Experimentally, MgSiN2 (Pna21) has a smallest direct gap of 6.35 eV (film, optical transmittance). GLLB-SC gives β-NaFeO2-type magnesium silicon nitride (+6.75% shear strain between [010] and [001]) a calculated smallest direct gap of 7.015 eV.
rev-vdW-DF2 predicts that zinc-blende SiGe (F-43m) has a volume of 22.0 Å³/atom.